Computed values

CsCl-type CuY by r2SCAN+rVV10 -> incompressibility 77 GPa [expt.: bulk modulus 70.1 GPa (single crystal, from measured single-crystal elastic constants)]